First-principles data

FeCoSi (P3m1, No. 156) (under biaxial strain of +2% in the (11-20) plane) was studied in PBEsol+SOC, where its calculated band gap equals 0.00 eV. Within DFT-PBEsol, Sc2GaAlN4 (I-4) is found to have an energy of formation of -1.29 eV/atom. Within DFT (r2SCAN), Rb2NaAuH6 (I4/mmm, No. 139) is found to have a calculated band gap of 2.41 eV. Within MACE-MPA-0 (machine-learned potential), Hf2Pt3Mn3 (Pmmm) is found to have an energy of formation of -0.64 eV/atom. Experimentally, BaS (Fm-3m) has a band gap of 3.88 eV. Within DFT (r2SCAN), BaS (P63/mmc, No. 194) is found to have a calculated band gap of 2.29 eV. MnCuZn6 (P4/mmm, No. 123) (under biaxial strain of +2% in the (001) plane) was studied in DFT (r2SCAN), where its net moment equals 0.45 μB/atom. Within PET-OMAD-S (machine-learned potential), TiMoRuIr5 (Pmm2) is found to have a bulk modulus of 310 GPa. Within B3LYP, SrCdYTaO6 (F-43m) (on the lattice of SrMgYTaO6) is found to have a calculated band gap of 3.40 eV. Within DFT (r2SCAN), ZrPdCuTl (F-43m, No. 216) is found to have a volume of 17.5 Å³/atom. Cs3K2AgSb2 (R-3m, No. 166) (under biaxial strain of -3.6% in the (10-10) plane) was studied in sX-LDA, where its calculated smallest direct gap equals 1.535 eV. ZrCoGe2 (P4/nmm) was studied in DFT (r2SCAN), where its elastic constant C33 equals 188.9 GPa, its elastic constant C44 equals 103.2 GPa, its Poisson's ratio (Hill average) equals 0.239, its longitudinal speed of sound in a polycrystal equals 5.757 km/s, its transverse speed of sound in a polycrystal equals 3.373 km/s and its elastic Debye temperature equals 441.9 K. Within MACE-MPA-0 (machine-learned potential), Fe14MnCo (I4/mmm) (remark: without LO-TO splitting) is found to have a top optical phonon of 254 cm-1.